MgV2O6 in C2/m / AM05 / volume: 13.0 Å³/atom; vs experiment: volume = 11.28 Å³/atom (diffraction)